Computed values

Formula; Symmetry; Case; experiment; Functional; Volume [Å³/atom]
Cu2Rb3I5; Immm, no. 71; -; -; HSE; 38.4
Ru4C2SSe; P-6m2, no. 187; -; -; LDA; 12.5
CuGa2AsTe2; I-4m2; -; -; LDA; 24.7
BiSrRb; P4/nmm, no. 129; -; -; GGA-PBEsol; 46.4
cotunnite HfO2; Pnma, no. 62; -2.4% biaxial strain in the (001) plane; unstrained HfO2 (P21/c): volume = 11.53 Å³/atom (diffraction); r²SCAN; 9.6
Si4C3Ge; I-42m, no. 121; -; -; PET-OMAD-S (machine-learned potential); 12.5
NaH2SI; Pmma, no. 51; -; -; PET-OMat-S (machine-learned potential); 25.3
AlMoTi6C4; P-6m2, no. 187; -; -; PET-MAD-S 1.6 (machine-learned potential); 12.6
Ga5P2AsSb2; R3m; -; -; PET-MAD-S 1.6 (machine-learned potential); 24.1
Ca4Cu4SbAs3; I4mm; at 5 GPa; -; r2SCAN+D4; 18.8
Cu2CdGeTe4; I-42m; -; -; vdW-DF3-opt2; 28.9
MnSiO3; R-3, no. 148; +0.8% biaxial strain in the (0001) plane; unstrained MnSiO3 (P-1): volume = 11.50 Å³/atom (diffraction); MACE-MPA-0 (machine-learned potential); 10.1
Bi2PdSrO6; R3, no. 146; -; -; SevenNet-l3i5 (machine-learned potential); 15.7
Al3Se2S2; C2/m, no. 12; -; -; PET-OMat-S (machine-learned potential); 19.3
Ga3InP3Sb; P3m1, no. 156; -; -; r2SCAN+D3(BJ)-ATM+SOC; 23.4
HfRuP; P-62m; -; -; PET-OMat-S (machine-learned potential); 15.1